Calculated properties

Task: estimate the r2SCAN meta-GGA result for CoPdSi in F-43m, #216 (lattice fixed to that of IrPdSi).
Answer: magnetic moment per atom 0.13 μ_B/atom

Task: estimate the r2SCAN meta-GGA result for CeOBr in P4/nmm, #129.
Answer: magnetic moment per atom 0.33 μ_B/atom

Q: What does HISS give for CrTiTaC3 in Imm2, #44?
A: The magnetic moment per atom is 0.46 μ_B/atom.

Task: estimate the r2SCAN meta-GGA result for L12 Pt3Ni in Pm-3m, #221.
Answer: magnetic moment per atom 0.45 μ_B/atom

Q: What does DFT-LDA give for manganese metastannate in R-3, #148 (lattice fixed to that of MgSnO3)?
A: The magnetic moment per atom is 1.00 μ_B/atom.

Q: What does DFT (PBEsol) give for Mn2FeAl3 in P4/mmm, #123 (strained +4.5% in shear between [001] and [110])?
A: The magnetic moment per atom is 0.69 μ_B/atom.

Q: What does r2SCAN meta-GGA give for BaSrLaRuO6 in R3, #146 (+3% strain applied along the [11-20] axis) (remark: not the ground state)?
A: The magnetic moment per atom is 0.30 μ_B/atom.

Q: What does rVV10 give for Ge2MnSe4 in R-3m?
A: The magnetic moment per atom is 0.44 μ_B/atom.

Task: estimate the r2SCAN meta-GGA result for MnPd2In in Fm-3m, #225.
Answer: magnetic moment per atom 1.11 μ_B/atom

Q: What does HSE06 hybrid DFT give for Sr3Fe2O5 in Immm, #71?
A: The magnetic moment per atom is 0.80 μ_B/atom.

Q: What does HSE06 hybrid DFT give for Hf4PtCo in P4/mmm, #123?
A: The magnetic moment per atom is 0.21 μ_B/atom.

Task: estimate the v2-sregTM result for Ba2RuAlO6 in Fm-3m, #225 (remark: not the ground state).
Answer: magnetic moment per atom 0.30 μ_B/atom

Q: What does PBEsol+SOC give for Mn2RuAl3 in P4/mmm, #123?
A: The magnetic moment per atom is 0.82 μ_B/atom.

Q: What does DFT (PBEsol) give for H4CrO2Br2 in C2/m, #12?
A: The magnetic moment per atom is 0.44 μ_B/atom.

Task: estimate the r2SCAN+rVV10 result for CoCu5 in P4/mmm, #123 (lattice fixed to that of CoPt5).
Answer: magnetic moment per atom 0.34 μ_B/atom

Q: What does HSE06 hybrid DFT give for B1 chromium monocarbide ((110) plane strained biaxially by +1.6%, remaining dimensions unchanged)?
A: The magnetic moment per atom is 0.98 μ_B/atom.

Task: estimate the DFT (PBEsol) result for CuNiGe3O8 in Cm, #8 (-1.5% isotropic strain within the (100) plane) (remark: doubtful: two programs disagree under PBEsol).
Answer: magnetic moment per atom 0.23 μ_B/atom

Q: What does r2SCAN meta-GGA give for D03 triiron aluminide?
A: The magnetic moment per atom is 1.87 μ_B/atom.
Measurements on it find a saturation moment per atom of 1.3 μB.

Q: What does r2SCAN+rVV10 give for VPt2S3Se3 in P3m1, #156?
A: The magnetic moment per atom is 0.12 μ_B/atom.

Q: What does r2SCAN meta-GGA give for YTiPdCu in F-43m, #216?
A: The magnetic moment per atom is 0.46 μ_B/atom.

Q: What does r2SCAN meta-GGA give for CuAl2-type iron distannide (remark: not the ground state)?
A: The magnetic moment per atom is 0.69 μ_B/atom.

Q: What does r2SCAN+D3(BJ) give for V3HfCN3 in I4mm, #107 (lattice fixed to that of Ti3HfCN3)?
A: The magnetic moment per atom is 0.51 μ_B/atom.

Q: What does DFT-LDA give for BaCoPtP2 in I-4m2, #119?
A: The magnetic moment per atom is 0.14 μ_B/atom.

Q: What does PBEsol+SOC give for gamma′-Ni3Al in Pm-3m?
A: The magnetic moment per atom is 0.17 μ_B/atom.
Experimentally, it has a net moment of 0.0563 μB/atom (at a low temperature).